Computed values

TiFePtZn (F-43m) | HSE06 hybrid DFT (remark: doubtful) | calculated band gap: 0.68 eV
Cd4SSe2Te (Amm2), at 4 GPa | Stillinger-Weber (force field) | average volume per atom: 26.5 Å3/atom
Ir5Ni (P4/mmm, No. 123), cell parameters taken from Ir5Pt | r2SCAN meta-GGA | average nearest-neighbour interatomic distance: 2.705 Å | Ni-site bond length averaged over the 12 nearest neighbours: 2.696 Å
ordered RhCoHgAl0.75Ga0.25 (P-43m, No. 215) | SCAN+rVV10 | electronic DOS in a window of about ±0.4 eV centered on the Fermi energy: 0.471 states/eV per atom | electron spin polarization in an energy window around E_F: -13.91 % | largest atomic spin magnetic moment: 1.648 μ_B
Mn5Si3 (P63/mcm), +1% biaxial strain in the (0001) plane | DFT (PBEsol) | average volume per atom: 11.0 Å3/atom; vs expt.: unstrained Mn5Si3 (P63/mcm): volume 12.44 Å³/atom (diffraction)
CoLa (P63/mmc, No. 194), +1% isotropic strain within the (0001) plane | MACE-MPA-0 (machine-learned potential) | average volume per atom: 22.7 Å3/atom
PdTaNbTe6 (Cm) | HSE06 hybrid DFT | calculated band gap: 0.00 eV
Al4Mo3W2 (P-3m1, No. 164) | EAM (force field) | C44: 52.99 GPa | Voigt-Reuss-Hill Poisson ratio ν_VRH: 0.341 | longitudinal wave speed c_L in a polycrystal: 5.418 km s⁻¹ | isotropic aggregate V_S: 2.663 km s⁻¹ | elastic Debye temperature θ_D: 350.5 K
ordered In0.25Ga0.75P0.5Sb0.5 (Cmm2, No. 35), ordered, space group P1 | r2SCAN meta-GGA | lattice parameter along the a axis: 8.355 Å | unit-cell edge length b: 8.355 Å | c-axis length: 5.894 Å | calculated density: 5.081 g cm⁻³ | average nearest-neighbour interatomic distance: 2.497 Å
B4Fe3Mo (P-1, No. 2) | r2SCAN meta-GGA | average volume per atom: 9.0 Å3/atom
Ag2Ca2SSe4Zr (Cm, No. 8) | HSE06 hybrid DFT | Ca-site bond length averaged over the 7 nearest neighbours: 3.069 Å
AgCu2 (Cmcm, No. 63) | DFT (PBEsol) | average volume per atom: 13.2 Å3/atom
CdSZr3 (Cmcm, No. 63) | DFT (PBEsol) | wavenumber of the lowest-lying optical phonon at the Brillouin zone centre (negative if imaginary): 71.26 cm-1
CoNi9Pd2 (P4/mmm, No. 123) | MACE-MPA-0 (machine-learned potential) | average volume per atom: 11.8 Å3/atom
ThCuPO (P4/nmm) | r2SCAN meta-GGA | average volume per atom: 15.7 Å3/atom
Co6NiGe4 (P3m1) | SevenNet-0 (machine-learned potential) | wavenumber of the lowest-lying optical phonon at the Brillouin zone centre (negative if imaginary): 27.41 cm-1
Cl6CsMnY (P-31m, No. 162) | PET-OMat-S (machine-learned potential) | E_f: -2.00 eV/atom
Li3NbO4 (lithium orthoniobate) (I-43m, No. 217) | HSE06 hybrid DFT | calculated band gap: 5.65 eV
C4Cl4S3 (P-1, No. 2), -1.5% isotropic strain within the (001) plane | MACE-MPA-0+D3(BJ) (machine-learned potential) (remark: doubtful: it relaxed to a cell whose proportions differ from the given one's by over 8%) | E_strain: 0.065 meV per atom | avg. in-plane stress (+ = tension): -0.168 GPa
chalcopyrite CdSiAs2 (I-42d), -0.75% biaxial strain in the (100) plane | HSE06 hybrid DFT | c-axis length: 10.87 Å | calculated density: 5.077 g cm⁻³ | average nearest-neighbour interatomic distance: 2.428 Å | shortest center-to-vertex distance in the Si coordination polyhedron: 2.355 Å | largest Si–ligand distance in the first coordination shell: 2.358 Å | strain perpendicular to the (100) plane: 0.733 %; vs expt.: unstrained CdSiAs2 (chalcopyrite, I-42d): a = 5.884, c = 10.882 Å (298 K), density 5.12 g/cm³ (298 K, X-ray)
CuSiY (P4/nmm, No. 129), at 1.5 GPa | PET-OMat-S (machine-learned potential) | average volume per atom: 18.1 Å3/atom; vs expt.: CuSiY (P63/mmc) at ambient pressure: volume 18.49 Å³/atom (diffraction)
Mg3Te7Zn4 (Cm, No. 8) | r2SCAN meta-GGA | hole effective mass (harmonic mean over directions): 0.323 m_0 | G_H: 18.82 GPa | isotropic Young's modulus in the Voigt–Reuss–Hill (VRH) scheme: 49.39 GPa | Voigt-Reuss-Hill Poisson ratio ν_VRH: 0.312 | longitudinal wave speed c_L in a polycrystal: 3.815 km s⁻¹
AgNiAl2 (Pmma) | DFT (PBEsol) | E_f: -0.36 eV/atom
Al2CoTi (P4/mmm, No. 123) | MACE-MPA-0 (machine-learned potential) | E_f: -0.49 eV/atom